Computed values

At the PBE0 level, nickel tantalate [P4_2/mnm, tetragonal] shows an a-axis lattice constant of 4.728 Å and a lattice parameter c of 9.103 Å. When NiTa2O6 (P42/mnm) is measured, a = 4.7, c = 9.1 Å (trirutile).

At the MACE-MPA-0 (a learned potential that was trained on PBE), at its own relaxed structure and not DFT's level, intermetallic Zr2Ga [I4/mcm, tetragonal] shows a heat of formation of -0.47 eV/atom. Measurements on it find a formation enthalpy of -160.2 kJ/mol (powder, high-temperature direct synthesis calorimetry).

At the vdW-DF-cx level, MnPt [P4/mmm] shows a heat of formation of -0.46 eV/atom.

At the optB88-vdW level, Cd4As2Br3 [Pa-3] shows a mean atomic volume of 29.0 Å³ per atom. Experiment gives it a volume of 27.95 Å³/atom (150 K, diffraction).

According to revPBE+D3, Pd3P2S8 [P-3m1] has a heat of formation of -0.27 eV/atom.

According to rVV10, B20 manganese monosilicide [P2_13, cubic] has a spin moment of manganese of 0.97 μB. In experiments on MnSi (P213), the ordered moment is 0.4 μB (B20, for Mn, approximate, low-temperature helical phase).

According to revPBE+D3, C40 vanadium disilicide [P6_422, hexagonal] has a heat of formation of -0.72 eV/atom. When it is measured, the formation enthalpy is -112.4 kJ/mol, or -0.3883 eV/atom (powder, high-temperature calorimetry).

According to DFT (r2SCAN), fcc calcium [Fm-3m, cubic] has a longitudinal sound speed c_l of 4.39 km s⁻¹, a shear-wave speed of 2.41 km s⁻¹ and a Debye characteristic temperature of 219 K. As measured, it has a longitudinal speed of sound of 4180 m/s (α (Cu type, fcc)), a transverse speed of sound of 2210 m/s (fcc (A1), 348 K) and a Debye temperature of 230 K (fcc, 298 K, calorimetric).

At the evGW0 level, In(OH)3 [R-3] (on the r2SCAN structure) shows a calculated VBM–CBM gap of 5.94 eV. As measured, In(OH)3 (Im-3) has a band gap of 5.15 eV.

According to RPBE, pyrochlore Cd2Re2O7 has a spin moment of rhenium of 0.06 μB.

According to vdW-DF3-opt2, cubic Y2O3 [Ia-3] has a compression modulus of 146 GPa. Measurements on Y2O3 (Ia-3) find a bulk modulus of 147 GPa (C-type cubic bixbyite, powder, high-pressure XRD).

At the r2SCAN+rVV10 level, B1 yttrium antimonide shows a cohesive energy (E_c) of 4.97 eV/atom. Experiment gives YSb (Fm-3m) a cohesive energy of 911 kJ/mol, or 4.72 eV per atom (heats of formation).